First-principles data

1. TeOSe in P2_1/m, No. 11: HSE06+D3 length of lattice vector a 4.420 Å, cell length b 3.656 Å, c lattice constant 8.018 Å, mass density 5.753 g/cm^3, mean NN distance 2.141 Å, mean nearest-neighbour (NN) distance of selenium for a coordination number of 2 2.608 Å
2. AlB2-type YSi2, point defect Zn(Si), 1 of 16 replaced: r2SCAN energy of substitution -0.9 eV
3. ScCo4Sb2 in P42/mnm, Lu substituting for Sc, 1 in 4: PBEsol near-Fermi-level density of states (DOS, window half-width ≈ 0.4 eV) 1.201 states/eV per atom, spin polarization near the Fermi level -21.53 %, total spin magnetic moment of the cell 11.57 Bohr magnetons, largest atomic spin magnetic moment 0.767 Bohr magnetons
4. AgGaS2 in Pna21: PBEsol calculated bandgap 1.1 eV [observed: AgGaS2 (Pna21): band gap = 2.7 eV (nanostructure, 295 K, optical absorption)]
5. Ba2ZrMnO6 in Fm-3m, No. 225: PBEsol+DMFT (remark: not the ground state) highest long-lived on-site d-electron moment in the paramagnetic (PM) phase 2.971 Bohr magnetons, maximum equal-time d-shell moment 3.171 Bohr magnetons
6. NbSnTe2SSe in Pm, No. 6: r²SCAN-L (remark: doubtful: it includes the strain energy of another functional's geometry) alloy formation enthalpy from the Pm parent compounds NbSnS3Se and NbSnTe3Se 6.224 meV/atom
7. In2PAs in Cm, neutral In vacancy (site 2 of 8), 32-atom cell, from the pure elements: PBEsol+D3 (remark: doubtful: it includes the strain energy of another functional's geometry) formation enthalpy 4.1 eV
8. MgPb2Se3 in P-3m1: r2SCAN length of lattice vector a 4.184 Å, c lattice constant 20.93 Å
9. Mo3S4Te2 in Cm: vdW-DF2 directional harmonic mean hole mass ⟨1/m_h*⟩⁻¹ 1.072 m0
10. Rh8Pt, thin film exposing the (110) face, approximately 11 Å thick, {100} in cubic notation, with cobalt replacing the outermost rhodium: EV93 magnetic moment per atom 0.8 μB/atom
11. BaRh2Si9 in P-1, No. 2, neutral point defect V(Rh) (site 2 of 2), 48-atom supercell, referenced to the pure elements: LDA (remark: doubtful: it includes the strain energy of another functional's geometry) formation enthalpy 4.6 eV
12. AlPSiS in P3m1, No. 156: rVV10 (remark: without LO-TO splitting) top zone-centre optical mode 509 1/cm